Calculated properties

* cubic Fr2TlInCl6 [Fm-3m]: PBE0-1/3 calculated band gap 4.90 eV
* orthorhombic RuCu2 [Cmcm]: LDA+SOC density of electronic states g(E) within roughly 0.4 eV on either side of the Fermi level 0.978 states/eV per atom
* LuNbS4 [C2/c]: SevenNet-l3i5+D3(BJ) (machine-learned potential) modulus of rigidity (Hill average) 28.99 GPa, modulus of elasticity (Hill average) 77.01 GPa, maximum zone-centre phonon frequency ω_max of the modelled cell 428.1 cm⁻¹, Poisson's ratio (Hill) 0.328, vL (polycrystal) 4.588 km s⁻¹, transverse elastic wave velocity in the polycrystal 2.320 km s⁻¹
* tetragonal Y2BiO2 [I4/mmm], +2.4% (100) biaxial strain, out-of-plane dimension fixed: DFT-r2SCAN density of electronic states g(E) within roughly 0.2 eV on either side of the Fermi level 0.122 states/eV per atom, avg. in-plane stress (+ = tension) 3.414 GPa
* trigonal PbSi5C6 [P31m]: PET-MAD-S 1.6 (machine-learned potential) softest optical mode frequency at q = 0 (negative if unstable) 160.0 cm⁻¹, lattice thermal conductivity at 300 K, averaged over x, y and z 92.20 W m-1 K-1, lattice thermal conductivity κ⊥ (normal to c) at 300 K 90.80 W m-1 K-1, c-axis lattice thermal conductivity at 300 K 95.00 W m-1 K-1, κl,avg (300 K, no isotope scattering) 96.48 W m-1 K-1
* hexagonal HfTe2 (hafnium ditelluride) [P6_3mc], at 1.5 GPa: r2SCAN+D3(BJ) relative volume variation -4.940 %
* NaCl-type gallium telluride, -2% uniaxial strain parallel to [111]: PET-OMat-S (machine-learned potential) average volume per atom 25.7 Å3/atom; vs experimental value: unstrained GaTe (C2/m): volume 29.94 Å³/atom (diffraction)
* monoclinic FeCo4Pd [P2/m]: DFT-r2SCAN softest optical mode frequency at q = 0 (negative if unstable) 99.92 cm⁻¹